Q: What does DFT (r2SCAN) give for the Mo-Os-Ir compound Mo$_5$Os$_4$Ir$_{15}$ [P-3m1, no. 164]?
A: The rigidity modulus is 213 GPa and the elastic modulus (E) is 538 GPa.

Task: estimate the r²SCAN+rVV10 result for ordered Na$_{0.5}$Li$_{0.5}$ScTe$_2$ [Cccm, no. 66].
Answer: rigidity modulus 27 GPa and elastic modulus (E) 66 GPa

Task: estimate the r²SCAN+U result for NaFeCO$_6$Se [R3, no. 146].
Answer: rigidity modulus 39 GPa and elastic modulus (E) 97 GPa

Task: estimate the DFT (PBEsol) result for the tantalum gallium silicide TaGa$_2$Si [Cmmm, no. 65].
Answer: rigidity modulus 62 GPa and elastic modulus (E) 164 GPa

Q: What does r²SCAN+rVV10 give for the copper indium selenide CuInSe$_2$ [Pbam, no. 55]?
A: The rigidity modulus is 20 GPa and the elastic modulus (E) is 53 GPa.
When CuInSe2 (I-42d) is measured, the shear modulus is 21.81 GPa (polycrystal, 295 K, from pulse-echo speeds of sound). When CuInSe2 (chalcopyrite, I-42d) is measured, the Young's modulus is 68.8 GPa (ultrasound).

Q: What does DFT (r2SCAN) give for Ti5Pd2C4 [R-3m]?
A: The rigidity modulus is 112 GPa and the elastic modulus (E) is 285 GPa.

Task: estimate the DFT (r2SCAN) result for Sr$_6$YAlB$_6$O$_{18}$ [R-3, no. 148].
Answer: rigidity modulus 50 GPa and elastic modulus (E) 128 GPa

Q: What does DFT (r2SCAN) give for Nd2Ir2O7 [Fd-3m]?
A: The rigidity modulus is 74 GPa and the elastic modulus (E) is 199 GPa.

Q: What does r²SCAN+U+rVV10 give for FeAsO4 [Pnma]?
A: The rigidity modulus is 45 GPa and the elastic modulus (E) is 108 GPa.

Q: What does r²SCAN+rVV10 give for AlAsO$_4$ [P2/c, no. 13]?
A: The rigidity modulus is 159 GPa and the elastic modulus (E) is 395 GPa.

Q: What does r²SCAN+rVV10 give for the barium copper arsenide BaCuAs [P6$_3$/mmc, no. 194]?
A: The rigidity modulus is 39 GPa and the elastic modulus (E) is 97 GPa.

Task: estimate the r²SCAN+rVV10 result for the chromium tantalum telluride CrTa$_5$Te$_4$ [Cmmm, no. 65].
Answer: rigidity modulus 35 GPa and elastic modulus (E) 89 GPa

Task: estimate the DFT (r2SCAN) result for Y$_{18}$O$_{18}$C$_6$N$_{12}$Te$_2$Se [P-31m, no. 162].
Answer: rigidity modulus 31 GPa and elastic modulus (E) 85 GPa

Q: What does DFT (r2SCAN) give for the molybdenum aluminum germanide MoAlGe [Fdd2, no. 43]?
A: The rigidity modulus is 107 GPa and the elastic modulus (E) is 267 GPa.

Q: What does DFT (PBEsol) give for La$_5$Ba$_2$As$_2$Se$_3$S$_2$ [I4/mmm, no. 139]?
A: The rigidity modulus is 36 GPa and the elastic modulus (E) is 91 GPa.

Task: estimate the DFT (r2SCAN) result for the Ta-V-Mo compound TaVMo$_4$ [Cmmm, no. 65].
Answer: rigidity modulus 111 GPa and elastic modulus (E) 289 GPa

Task: estimate the DFT (r2SCAN) result for the scandium cobalt silicide ScCo$_2$Si [Fm-3m, no. 225].
Answer: rigidity modulus 99 GPa and elastic modulus (E) 248 GPa

Q: What does DFT (r2SCAN) give for Li$_6$Zn$_6$SbO$_{24}$As$_5$ [P1, no. 1]?
A: The rigidity modulus is 26 GPa and the elastic modulus (E) is 70 GPa.

Task: estimate the DFT (r2SCAN) result for AuAs2 [Pbcn].
Answer: rigidity modulus 25 GPa and elastic modulus (E) 64 GPa

Q: What does DFT (r2SCAN) give for Bi$_4$Lu$_4$Ba$_7$RbO$_{24}$ [P-43m, no. 215]?
A: The rigidity modulus is 76 GPa and the elastic modulus (E) is 188 GPa.

Task: estimate the r²SCAN+rVV10 result for SrHf(BO3)2 [P-31c].
Answer: rigidity modulus 48 GPa and elastic modulus (E) 126 GPa

Q: What does DFT (r2SCAN) give for Ti$_7$C$_6$N [C2/m, no. 12]?
A: The rigidity modulus is 208 GPa and the elastic modulus (E) is 495 GPa.

Q: What does DFT (r2SCAN) give for the lanthanum nickel carbide LaNiC$_2$ [Amm2, no. 38]?
A: The rigidity modulus is 83 GPa and the elastic modulus (E) is 207 GPa.

Q: What does DFT (r2SCAN) give for ScNiRh2B [P4/mmm]?
A: The rigidity modulus is 93 GPa and the elastic modulus (E) is 242 GPa.